Computed values

Formula  Space group  Case  Theory  Remark  Result  measured
Y2PdGa intermetallic  No. 123  -  DFT (PBEsol)  -  θD from elastic constants 265.0 K  -
GeHfN2O  No. 8  -  DFT (PBEsol)  without LO-TO splitting  highest optical phonon frequency at Γ 900 cm-1  -
barium lanthanum tantalum sulfide (Ba2LaTaS6)  No. 148  -  HSE06 hybrid DFT  -  calculated electronic band gap 1.97 eV  -
BaAl2O4  Ama2  +2% biaxial strain in the (001) plane  DD-RSH-CAM  -  calculated lowest direct bandgap 7.724 eV  BaAl2O4 (P63): optical gap 6.5 eV (roughly, at 10 K, by ultraviolet excitation spectroscopy, on a powder)
gallium tantalum oxide (GaTaO4)  No. 216  on the lattice of GaVO4  AM05  -  average electronic part of the relative permittivity 2.313; static refractive index n(0) averaged over directions 1.521; signed birefringence (nε − nω) 0.000  -
Cu3Sn2 intermetallic  No. 12  -  DFT (PBEsol)  -  density of states within about 0.2 eV of the Fermi energy 0.305 states/eV per atom; unscreened plasma energy averaged over polarisation directions 7.666 eV; directionally averaged resistivity–mean free path product 9.605 10⁻¹⁶ Ω m²  -
Li2CrOF5  No. 8  on the lattice of Li2MoOF5  MVS  -  net spin moment 0.11 μB/atom  -
beryllium zinc selenide (BeZn3Se4)  No. 215  -  DFT (PBEsol)  -  static k value 9.7  -
LuSbBr6  C2  -  MACE-MPA-0+D3(BJ) (machine-learned potential)  without LO-TO splitting  highest optical phonon frequency at Γ 190 cm-1  -
potassium rubidium yttrium iodide (KRb2YI6)  No. 148  -  DFT (PBEsol)  -  average electronic part of the relative permittivity 3.280; static refractive index n(0) averaged over directions 1.811; signed birefringence (nε − nω) 0.038  -
Ti3Fe  Immm  -  MACE-MPA-0 (machine-learned potential)  -  cell volume per atom 14.8 Å3/atom  -
lanthanum indium bismuth telluride (LaIn2BiTe4)  No. 10  -  SevenNet-l3i5 (machine-learned potential)  -  shear modulus (VRH average) 9.95 GPa; E_Hill 25.72 GPa; Voigt-Reuss-Hill Poisson ratio ν_VRH 0.292; longitudinal sound speed in the polycrystalline material 2.355 km/s; transverse acoustic velocity vT in polycrystalline form 1.276 km/s; θD from elastic constants 127.3 K  -
Ti2VC2Si  No. 187  -  DFT (PBEsol)  -  lowest q = 0 optical phonon frequency ν_opt (minus sign if imaginary) 100.8 cm-1; phonon-limited basal-plane resistivity at room temperature 36.22 μΩ cm; phonon contribution to the c-axis resistivity at room temperature 43.13 μΩ cm; λ 0.383; electronic MFP λe (T = 300 K) 4.950 nm  -
hafnium gallium carbide (Hf2GaC)  No. 166  -0.75% uniaxial strain along [11-20]  r2SCAN meta-GGA  -  density of states within about 0.2 eV of the Fermi energy 0.257 states/eV per atom; average Fermi velocity 6.937 10⁵ m/s; elastic strain energy 0.778 meV per atom; uniaxial stress (+ tensile, − compressive) -2.054 GPa  -
ordered GaTe0.75Se0.25  No. 6  -  evGW0@r²SCAN  doubtful  calculated electronic band gap 0.89 eV  -
tantalum niobium titanium silicide (TaNbTiSi6)  No. 3  -  DFT (PBEsol)  -  bulk elastic modulus 180 GPa  -
CdHg5S2Se4  No. 1  -  MACE-MPA-0 (machine-learned potential)  -  cell volume per atom 29.6 Å3/atom  -
ordered Ba0.125Sr0.875Sn2  No. 6  -  PET-OMat-S (machine-learned potential)  without LO-TO splitting  highest optical phonon frequency at Γ 183 cm-1  -
InSb-IV  No. 63  -  r2SCAN meta-GGA  without LO-TO splitting  highest optical phonon frequency at Γ 159 cm-1  InSb (zinc blende, F-43m): highest zone-centre phonon 180 cm⁻¹ (Raman spectroscopy)
In2Ga2AlSb5  Imm2  -  HSE06 hybrid DFT  -  calculated lowest direct bandgap 0.738 eV; directionally averaged hole effective mass (harmonic mean) 0.100 m0  -
Cd3Be3Se4Te2  No. 156  -  r2SCAN meta-GGA  -  E_form -0.60 eV atom⁻¹  -
GeS2  P41212  -  DFT (PBEsol)  -  cell volume per atom 23.0 Å3/atom  GeS2 (I-42d): volume 22.88 Å³/atom (diffraction)
BeZn4S3Se2  No. 160  -  DFT (PBEsol)  -  E_form -0.77 eV atom⁻¹  -
ZrTaP  P-62m  -  MACE-MPA-0 (machine-learned potential)  -  bulk elastic modulus 201 GPa  -